DFT results

NbS3TeW (P3m1), neutral missing S atom (site 3 of 3), 24 atoms per supercell, pure elements as reference by rev-vdW-DF2 (remark: doubtful: it includes the strain energy of another functional's geometry) => formation energy E_f 3.86 eV
CoFePt2 (110) (Pmmm), 6.6 Å thick film by PBEsol (remark: doubtful: it includes the strain energy of another functional's geometry) => E_surf 2.08 J/m2
InGaPAs (P3m1), (11-20) surface, 6.2 Å film by PBE+D3 => electron affinity 4.31 eV
Ag2Ga2Se3Te (Fmm2), Mg substitutional on Ga, on 1 of 8 sublattice sites by r2SCAN => substitution energy E_sub -0.96 eV
Se4SnV (P2/m), 2D sheet, number of layers: 1 by PBE+D3(BJ) => magnetic moment 0.18 μB per atom
hexagonal tantalum diboride by PBEsol => enthalpy of formation -0.70 eV atom⁻¹ [experimental value: formation enthalpy -209.2 kJ/mol (hexagonal, 298 K)]
thortveitite-type magnesium pyroarsenate (110), 15.3 Å thick film by SevenNet-0 (machine-learned potential) (remark: doubtful: the cells may differ in a second way, such as a distortion that only some of them made, so their differences needn't come from the stated change) => E_surf 0.50 J/m2
AlVO4 (I-4m2) by PET-OMat-S (machine-learned potential) => atomic volume 10.6 Å³ per atom
GeHfO8SiZr (I-4m2) by PBEsol => mixing enthalpy with respect to I-4m2 HfZrSi2O8 and I-4m2 HfZrGe2O8 7.825 meV/atom, direction-averaged hole mass m_h (harmonic mean) 2.551 m_0
AlIn2Sb3 (Cm), Ti substitutional on In (site 4 of 4), 12.5% Ti doping by PBEsol => calculated largest energy gap near the Fermi level 0.207 eV, calculated highest occupied to lowest unoccupied eigenvalue gap 0.015 eV
α-stannous oxide, 2D sheet, 4-layer by PBE+D3(BJ) => cleaving energy 0.58 J/m2
HfO6Sr2Ti (I4/m), Bi substitutional on Hf, on 1 of 4 sublattice sites by r2SCAN+D3(BJ) (remark: doubtful) => total magnetic moment per cell 0.111 μB, largest local magnetic moment (spin contribution) 0.015 μB
Zn2SeTe (R3m), (11-20) surface, 6.2 Å film by r2SCAN => calculated minimum direct energy gap 2.243 eV [experimental value: bulk ZnSe0.5Te0.5 (alloy, F-43m): band gap 2.12 eV]
rock salt NaCl (110) (Fm-3m), 4.0 Å thick film by PBEsol => ionization potential 6.49 eV [experimental value: NaCl (Fm-3m): ionisation energy 9 eV]
Ge2MoSi2W (Cmmm), Al substitutional on Ge, on 1 of 12 sublattice sites by r2SCAN => substitution energy E_sub -0.73 eV
Mg (Fm-3m), (311) surface, 5.4 Å film by r2SCAN+D4 => WF 3.76 eV [experimental value: Mg (P63/mmc): work function 3.7 eV (in vacuum)]
monoclinic zirconium dioxide (100) (P2_1/c), 5.1 Å thick film by MACE-MPA-0 (machine-learned potential) => E_surf 1.14 J/m2 [experimental value: ZrO2 (monoclinic, P21/c): mean surface energy 2.9 J/m² (surface enthalpy, hydrated surface, averaged over facets, calorimetry on nanoparticles)]
α-SnSe (Pnma), sheet, 4 layers by HSE06@PBE => electron affinity 3.44 eV [experimental value: SnSe (orthorhombic (GeS-type, Pnma)): electron affinity 4.03 eV ((100) face, photoemission plus optical absorption)]
GeO4Si (C2), N substitutional on O (site 2 of 5), 4.17% N doping by PBE+D3 => total magnetic moment per cell 1 μB, largest local magnetic moment (spin contribution) 0.684 μB
MgCd2SeTe2 (P3m1) by PBEsol => atomic volume 31.6 Å³ per atom
rammelsbergite (nickel diarsenide), (100) facet, 4.7 Å thick film by PBEsol => mean nearest-neighbor separation 2.243 Å, z_max − z_min of the slab's atomic positions 4.111 Å, min. internuclear distance 2.229 Å
KNaTe (Pnma), (001) surface, 4.7 Å film by PBE0@PBE => calculated minimum direct energy gap 3.196 eV
Ag2IrMn9N3 (P-3m1) by PBE+rVV10L (remark: doubtful: it includes the strain energy of another functional's geometry) => enthalpy of formation -0.13 eV atom⁻¹
CMoN2Nb2 (11-20) (P-6m2), 7.4 Å thick film by rev-vdW-DF2 => calculated VBM–CBM gap 0.00 eV